crystal, space group, case, theory, remark, top zone-centre optical mode [cm⁻¹], measured
Mg3VO4, "P2/c, no. 13", under biaxial strain of -3.6% in the (100) plane, hybrid DFT (HSE06), without LO-TO splitting, 637, -
ZrWSe4, "P2/m, no. 10", using the ZrTiSe4 cell parameters, r2SCAN+rVV10, without LO-TO splitting, 257, -
rock-salt BaO, Fm-3m, +0.5% biaxial strain in the (001) plane, PET-OMat-S (machine-learned potential), without LO-TO splitting, 106, unstrained BaO (Fm-3m): highest zone-centre phonon 146 cm⁻¹ (infrared TO mode)
Sb2Ga3BP6, "Pmm2, no. 25", -, DFT (PBEsol), without LO-TO splitting, 622, -
PbSn2ZnS4, Cm, -3% biaxial strain in the (100) plane, DFT (PBEsol), without LO-TO splitting, 316, -
CaLaCdCu, F-43m, -, DFT (r2SCAN), without LO-TO splitting, 168, -
NaRb2TlF6, "R-3, no. 148", under biaxial strain of -1.5% in the (0001) plane, DFT (PBEsol), without LO-TO splitting, 473, -
K2Sn2Se5O, P1, -, DFT (r2SCAN), without LO-TO splitting, 565, -
AgGaI4, I-4, -, DFT (r2SCAN), without LO-TO splitting, 213, -
Hf2MnRh, "P4/mmm, no. 123", -, DFT (r2SCAN), without LO-TO splitting, 262, -
Ca2PdNiZn, "Imm2, no. 44", at a pressure of 5 GPa, PET-MAD-S 1.6 (machine-learned potential), without LO-TO splitting, 239, -
AsAt3, R-3, at 6 GPa, DFT-LDA, without LO-TO splitting, 203, -
K2PbF2Cl2, "I4/mmm, no. 139", -, SevenNet-l3i5 (machine-learned potential), without LO-TO splitting, 194, -
rock-salt TiC, Fm-3m, -0.75% uniaxial strain along [001], hybrid DFT (HSE06), without LO-TO splitting, 551, -
K3Na6As2P, Immm, +1.5% biaxial strain in the (010) plane, hybrid DFT (HSE06), without LO-TO splitting, 205, -
Ag2HgSnS4, "I-42m, no. 121", -, MACE-MPA-0 (machine-learned potential), without LO-TO splitting, 298, -
InGa5P4As2, "P3m1, no. 156", using the InAl5P4As2 cell parameters, GFN1-xTB (tight binding), without LO-TO splitting, 373, -
ZrAg5Ga, "P4/mmm, no. 123", -, SevenNet-0 (machine-learned potential), without LO-TO splitting, 175, -
Cs2MgSnCl6, "Fm-3m, no. 225", -, DFT (PBEsol), without LO-TO splitting, 272, -
wakefieldite (yttrium orthovanadate), -, at a pressure of 1.5 GPa, DFT (PBEsol), without LO-TO splitting, 907, YVO4 (I41/amd) at ambient pressure: highest zone-centre phonon 891.1 cm⁻¹ (Raman)
B2 TiRu, Pm-3m, +2.25% shear strain between [001] and [110], DFT (r2SCAN), without LO-TO splitting, 234, -
CS2, Cmce, at 3 GPa, rev-vdW-DF2, without LO-TO splitting, 1519, CS2 (Cmce) at ambient pressure: highest zone-centre phonon 1530 cm⁻¹ (ATR infrared)
lead dioxide, "C2/m, no. 12", -, PET-OMat-S (machine-learned potential), without LO-TO splitting, 575, PbO2 (P42/mnm): highest zone-centre phonon 653 cm⁻¹ (Raman)
TaVSn2, "I4mm, no. 107", -, DFT-LDA, without LO-TO splitting, 232, -